When In2Al2As3P in Pmm2 is calculated with PET-OMat-S (machine-learned potential), the isotropic average of the lattice thermal conductivity tensor at 300 K is 17.61 W/m-K and the average κ<sub>L</sub> at 300 K (isotopically pure) is 17.64 W/m-K. We ran r2SCAN on LiBaP in P63/mmc and found that its isotropic average of the lattice thermal conductivity tensor at 300 K is 3.148 W/m-K, its lattice thermal conductivity perpendicular to the c axis at 300 K is 3.322 W/m-K, its lattice thermal conductivity in the c direction at 300 K is 2.801 W/m-K and its average κ<sub>L</sub> at 300 K (isotopically pure) is 3.178 W/m-K. We ran PET-OMat-S (machine-learned potential) on trigonal In<sub>5</sub>GaN<sub>6</sub> in No. 157 and found that its isotropic average of the lattice thermal conductivity tensor at 300 K is 54.72 W/m-K, its lattice thermal conductivity perpendicular to the c axis at 300 K is 51.84 W/m-K, its lattice thermal conductivity in the c direction at 300 K is 60.48 W/m-K and its average κ<sub>L</sub> at 300 K (isotopically pure) is 55.54 W/m-K. We ran r2SCAN on Mg3ZnO4 in Pm-3m (at 5 GPa) and found that its isotropic average of the lattice thermal conductivity tensor at 300 K is 33.75 W/m-K and its average κ<sub>L</sub> at 300 K (isotopically pure) is 35.59 W/m-K. When MgZn2O3 in I4/mmm is calculated with r2SCAN, the isotropic average of the lattice thermal conductivity tensor at 300 K is 14.29 W/m-K, the lattice thermal conductivity perpendicular to the c axis at 300 K is 16.08 W/m-K and the average κ<sub>L</sub> at 300 K (isotopically pure) is 14.52 W/m-K. We ran PET-MAD-S 1.6 (machine-learned potential) on ilmenite-type zinc metatitanate in No. 148 and found that its isotropic average of the lattice thermal conductivity tensor at 300 K is 5.580 W/m-K, its lattice thermal conductivity perpendicular to the c axis at 300 K is 5.681 W/m-K, its lattice thermal conductivity in the c direction at 300 K is 5.379 W/m-K and its average κ<sub>L</sub> at 300 K (isotopically pure) is 5.631 W/m-K. We ran PET-OMAD-S (machine-learned potential) on Mg3HgTe4 in P-43m and found that its isotropic average of the lattice thermal conductivity tensor at 300 K is 1.433 W/m-K and its average κ<sub>L</sub> at 300 K (isotopically pure) is 1.450 W/m-K. We ran PBEsol on wolframite InTaO4 in P2/c (remark: doubtful: two programs disagree under PBEsol) and found that its isotropic average of the lattice thermal conductivity tensor at 300 K is 11.17 W/m-K and its average κ<sub>L</sub> at 300 K (isotopically pure) is 11.18 W/m-K. We ran r2SCAN on zinc selenide and found that its isotropic average of the lattice thermal conductivity tensor at 300 K is 19.63 W/m-K and its average κ<sub>L</sub> at 300 K (isotopically pure) is 20.91 W/m-K. In the lab, it shows a thermal conductivity of 18 W/(m K) (polycrystal, CVD). When indium phosphide (-2.25% biaxial strain parallel to (110)) is calculated with PET-MAD-S 1.6 (machine-learned potential), the isotropic average of the lattice thermal conductivity tensor at 300 K is 68.18 W/m-K and the average κ<sub>L</sub> at 300 K (isotopically pure) is 68.92 W/m-K. In experiments on InP (F-43m), the thermal conductivity is 0.68 W/(cm K) (300 K, n-type). We ran PET-MAD-S 1.6 (machine-learned potential) on trigonal SrZn<sub>2</sub>P<sub>2</sub> in No. 164 (at a pressure of 3 GPa) and found that its isotropic average of the lattice thermal conductivity tensor at 300 K is 12.31 W/m-K, its lattice thermal conductivity perpendicular to the c axis at 300 K is 13.57 W/m-K, its lattice thermal conductivity in the c direction at 300 K is 9.784 W/m-K and its average κ<sub>L</sub> at 300 K (isotopically pure) is 13.33 W/m-K. When tetragonal MgZnO<sub>2</sub> in No. 123 (+3% [110] uniaxial strain) is calculated with PET-MAD-S 1.6 (machine-learned potential), the isotropic average of the lattice thermal conductivity tensor at 300 K is 12.88 W/m-K, the lattice thermal conductivity perpendicular to the c axis at 300 K is 13.83 W/m-K, the lattice thermal conductivity in the c direction at 300 K is 10.97 W/m-K and the average κ<sub>L</sub> at 300 K (isotopically pure) is 13.14 W/m-K. When NaCl-type barium telluride (+1.5% biaxial strain parallel to (001)) is calculated with PET-MAD-S 1.6+D3(BJ) (machine-learned potential), the isotropic average of the lattice thermal conductivity tensor at 300 K is 7.309 W/m-K, the lattice thermal conductivity perpendicular to the c axis at 300 K is 6.635 W/m-K, the lattice thermal conductivity in the c direction at 300 K is 8.657 W/m-K and the average κ<sub>L</sub> at 300 K (isotopically pure) is 7.500 W/m-K. When orthorhombic CdZn<sub>2</sub>SeTe<sub>2</sub> in No. 44 is calculated with PET-OMAD-S+D3(BJ) (machine-learned potential), the isotropic average of the lattice thermal conductivity tensor at 300 K is 6.636 W/m-K and the average κ<sub>L</sub> at 300 K (isotopically pure) is 6.793 W/m-K. When orthorhombic SiSnO<sub>4</sub> in No. 65 is calculated with PET-OMAD-S (machine-learned potential), the isotropic average of the lattice thermal conductivity tensor at 300 K is 30.89 W/m-K and the average κ<sub>L</sub> at 300 K (isotopically pure) is 32.22 W/m-K. We ran PET-OMAD-S (machine-learned potential) on tetragonal In<sub>3</sub>AsSb<sub>2</sub> in No. 115 and found that its isotropic average of the lattice thermal conductivity tensor at 300 K is 7.593 W/m-K, its lattice thermal conductivity perpendicular to the c axis at 300 K is 8.169 W/m-K, its lattice thermal conductivity in the c direction at 300 K is 6.441 W/m-K and its average κ<sub>L</sub> at 300 K (isotopically pure) is 7.616 W/m-K. When monoclinic calcium peroxide in No. 15 (-4.5% biaxial strain parallel to (001)) is calculated with PET-OMat-S (machine-learned potential), the isotropic average of the lattice thermal conductivity tensor at 300 K is 11.91 W/m-K and the average κ<sub>L</sub> at 300 K (isotopically pure) is 12.05 W/m-K. We ran r2SCAN on BaSr3Cl8 in Pm-3m and found that its isotropic average of the lattice thermal conductivity tensor at 300 K is 1.940 W/m-K and its average κ<sub>L</sub> at 300 K (isotopically pure) is 1.951 W/m-K. When fluorite cadmium fluoride in No. 225 is calculated with PET-MAD-S 1.6 (machine-learned potential), the isotropic average of the lattice thermal conductivity tensor at 300 K is 4.619 W/m-K and the average κ<sub>L</sub> at 300 K (isotopically pure) is 4.635 W/m-K. In the lab, it shows a thermal conductivity of 4.4 W/(m K) (300 K, steady-state longitudinal heat flow). When hexagonal Na<sub>2</sub>LiSb in No. 194 is calculated with PET-MAD-S 1.6+D3(BJ) (machine-learned potential) (remark: doubtful), the isotropic average of the lattice thermal conductivity tensor at 300 K is 3.083 W/m-K, the lattice thermal conductivity perpendicular to the c axis at 300 K is 3.330 W/m-K, the lattice thermal conductivity in the c direction at 300 K is 2.589 W/m-K and the average κ<sub>L</sub> at 300 K (isotopically pure) is 3.107 W/m-K. When sphalerite (zinc sulphide) (-3% biaxial strain parallel to (111)) is calculated with r2SCAN, the isotropic average of the lattice thermal conductivity tensor at 300 K is 41.29 W/m-K, the lattice thermal conductivity perpendicular to the c axis at 300 K is 38.56 W/m-K, the lattice thermal conductivity in the c direction at 300 K is 46.76 W/m-K and the average κ<sub>L</sub> at 300 K (isotopically pure) is 47.85 W/m-K. In the lab, unstrained ZnS (F-43m) shows a thermal conductivity of 27 W/(m K) (300 K). In the lab, unstrained ZnS (cubic, F-43m) shows a thermal conductivity of 0.27 W/(cm K), or 27 W/(m K) (300 K). We ran PET-MAD-S 1.6 (machine-learned potential) on trigonal InGa<sub>2</sub>PSb<sub>2</sub> in No. 156 (remark: metallic, and in good metals electrons carry most of the heat; the lattice part leaves out scattering by electrons, so may be too high) and found that its isotropic average of the lattice thermal conductivity tensor at 300 K is 8.103 W/m-K, its lattice thermal conductivity perpendicular to the c axis at 300 K is 8.690 W/m-K, its lattice thermal conductivity in the c direction at 300 K is 6.927 W/m-K and its average κ<sub>L</sub> at 300 K (isotopically pure) is 8.171 W/m-K. We ran PET-OMAD-S+D3(BJ) (machine-learned potential) on inverse spinel magnesium orthostannate in No. 74 and found that its isotropic average of the lattice thermal conductivity tensor at 300 K is 24.09 W/m-K and its average κ<sub>L</sub> at 300 K (isotopically pure) is 25.22 W/m-K. When rock-salt magnesium telluride (+1.5% biaxial strain parallel to (111)) is calculated with PET-OMat-S+D3(BJ) (machine-learned potential), the isotropic average of the lattice thermal conductivity tensor at 300 K is 5.434 W/m-K, the lattice thermal conductivity perpendicular to the c axis at 300 K is 5.284 W/m-K, the lattice thermal conductivity in the c direction at 300 K is 5.735 W/m-K and the average κ<sub>L</sub> at 300 K (isotopically pure) is 5.549 W/m-K.